Simulation summary

Task: estimate the HSE06 result for Cs<sub>4</sub>Y<sub>2</sub>O<sub>4</sub>(O<sub>2</sub>) (C2/m).
Answer: calculated E<sub>g</sub> 4.04 eV

Q: What does HSE06 give for Ag2CdSiS4 (Pmn21)?
A: The calculated E<sub>g</sub> is 2.20 eV.
Experiment gives Ag2CdSiS4 (Pmn21) a band gap of 2.56 eV (powder, diffuse reflectance).

Q: What does r²SCAN give for Cs<sub>3</sub>YF<sub>6</sub> (P2<sub>1</sub>/c)?
A: The calculated E<sub>g</sub> is 7.09 eV.

Task: estimate the r²SCAN+U result for Gd3U2O10 (Cm).
Answer: calculated E<sub>g</sub> 1.10 eV

Q: What does r²SCAN give for Pd<sub>2</sub>Pt<sub>6</sub>Al (P4<sub>2</sub>/mnm)?
A: The calculated E<sub>g</sub> is 0.00 eV.

Task: estimate the HSE06 result for Zn<sub>2</sub>MnN<sub>3</sub> (Cmc2<sub>1</sub>).
Answer: calculated E<sub>g</sub> 1.48 eV

Task: estimate the HSE06 result for KHg<sub>2</sub>AlS<sub>4</sub> (I222).
Answer: calculated E<sub>g</sub> 2.48 eV

Task: estimate the HSE06 result for RbNaSc2Cl8 (R-3).
Answer: calculated E<sub>g</sub> 6.10 eV